{"compound": "YbMg₂Sb₂(0001) surface", "space_group": "P-3m1", "system": "slab thickness = 14.8 Å", "method": "HSE03", "remark": "4f levels left out", "calculated min. direct gap [eV]": 2.175}
{"compound": "Ta₆C₂N(11-20) surface", "space_group": "P312", "system": "slab thickness = 10.8 Å", "method": "DFT-PBEsol", "DOS within ~0.2 eV of EF [states/eV per atom]": 0.573}
{"compound": "rhombohedral Bi₂Se₃", "space_group": "R-3m", "system": "nanosheet, 3 ML", "method": "r²SCAN+D3(BJ)", "E_vac − E_CBM [eV]": 5.04}
{"compound": "InGaS3", "space_group": "R3c", "system": "(11-20) surface, 6.4 Å film", "method": "PW91", "calculated energy band gap [eV]": 1.12, "experiment": "bulk InGaS3 (P61): band gap = 2.73 eV (imaging spectroscopic ellipsometry)"}
{"compound": "Ca3BN3", "space_group": "P4/mmm", "system": "neutral N vacancy (5-fold site), 28-atom cell", "method": "DFT (r2SCAN)", "remark": "doubtful", "M_tot per cell [μ_B]": 1}
{"compound": "TiCrC₂", "space_group": "R-3m", "method": "SevenNet-l3i5 (machine-learned potential)", "lowest zone-centre optic mode frequency (negative when imaginary) [cm^-1]": 135.9}
{"compound": "HfTi₂N₃(001) surface", "space_group": "Immm", "system": "slab thickness = 13.7 Å", "method": "DFT-PBEsol", "mean NN distance [Å]": 2.099, "film thickness (nucleus to nucleus) [Å]": 12.16, "shortest nearest-neighbor distance [Å]": 2.006}
{"compound": "orthorhombic PdGe(001) surface", "system": "slab thickness = 12.4 Å", "method": "r²SCAN+D3(BJ)-ATM", "surface energy γ [J m⁻²]": 1.55}
{"compound": "SiGe", "space_group": "P3m1", "system": "(11-20) surface, 3.9 Å film, hydrogen-capped", "method": "DFT-PBE", "ionization energy [eV]": 4.99}
{"compound": "ordered Ga₀.₅Al₀.₅N", "space_group": "Pmc2₁", "system": "neutral Al vacancy (V(Al)), relative to the pure elements, supercell of 32 atoms", "method": "DFT-PBEsol", "energy of formation [eV]": 9.42}
{"compound": "ordered Hf₀.₅Zr₀.₅S₂", "space_group": "C2/m", "system": "nanosheet, 1 ML", "method": "DFT (LDA)", "ionization energy [eV]": 6.54}
{"compound": "ordered CuIn₀.₅Al₀.₅O₂(11-20) surface", "space_group": "P-3m1", "system": "slab thickness = 4.6 Å", "method": "PBEsol+U", "ionization energy [eV]": 4.84}
{"compound": "ordered Al₀.₅Ga₀.₅Te", "system": "nanosheet", "method": "DFT-PBEsol", "ionization energy [eV]": 4.97}
{"compound": "AlInGa4P4As2", "space_group": "Cm", "method": "DFT-PBEsol", "lattice parameter a [Å]": 6.838, "lattice parameter b [Å]": 11.86, "unit-cell edge length c [Å]": 6.838, "density [g/cm^3]": 4.415, "mean NN distance [Å]": 2.386, "β (conventional cell) [degrees]": 109.7}
{"compound": "ordered Sn₀.₅Ge₀.₅", "space_group": "P3m1", "system": "Si incorporated on the Ge sublattice (Si(Ge)) (next to 4 Ge), substituted fraction x = 1/12", "method": "DFT-PBEsol", "DOS within ~0.4 eV of EF [states/eV per atom]": 0.154}
{"compound": "KHgAs", "space_group": "P6₃/mmc", "method": "HSEsol", "calculated energy band gap [eV]": 0.00, "experiment": "band gap = 0.14 eV (single crystal, thermal activation fit of resistivity)"}
{"compound": "dhcp Pd", "space_group": "P63/mmc", "system": "(10-10) surface, 9.5 Å film", "method": "DFT-PBE", "remark": "doubtful: it includes the strain energy of another functional's geometry", "surface energy γ [J m⁻²]": 1.41, "experiment": "Pd (fcc, Fm-3m): mean surface energy = 2.1 J/m²"}
{"compound": "InGaSSe", "space_group": "Cm", "method": "PBE+D3(BJ)", "mean interlayer distance [Å]": 8.030}
{"compound": "Ga3AlN2P2", "space_group": "P3m1", "method": "hybrid DFT (HSE06)", "calculated energy gap between occupied and unoccupied states [eV]": 0.060}
{"compound": "ordered InAs₀.₇₅P₀.₂₅", "space_group": "P-42m", "system": "Sn incorporated on the P sublattice (Sn(P)), biaxial ε∥ = +1.6% on (001), doping level 1/4", "method": "DFT-PBE", "lattice parameter a [Å]": 6.231, "unit-cell edge length c [Å]": 6.115, "mean dopant–neighbour distance over the 4 closest atoms [Å]": 2.803, "per-atom volume change ΔV/V0 [%]": 1.534}
{"compound": "KSb₂(010) surface", "space_group": "C2/m", "system": "slab thickness = 8.4 Å", "method": "rSCAN", "calculated min. direct gap [eV]": 0.446}
{"compound": "ordered In₀.₅Ga₀.₅P₀.₂₅As₀.₇₅", "space_group": "R3m", "system": "Si incorporated on the As sublattice (Si(As)) (site 1 of 3), substituted fraction x = 1/12", "method": "DFT-PBE", "remark": "doubtful: the moment doesn't fit the electron count, so bands are partly filled on this k-mesh", "M_tot per cell [μ_B]": 0.635, "largest on-site spin moment [μ_B]": 0.078}
{"compound": "ZrSi2", "space_group": "Fddd", "system": "(001) surface, 11.2 Å film", "method": "DFT (LDA)", "remark": "doubtful: it includes the strain energy of another functional's geometry", "surface energy γ [J m⁻²]": 1.95}
{"compound": "ε-GaSe", "system": "nanosheet, 1 ML", "method": "revPBE+D3(BJ)", "E_vac − E_CBM [eV]": 3.66, "experiment": "GaSe (phase not stated): electron affinity = 3.35 eV"}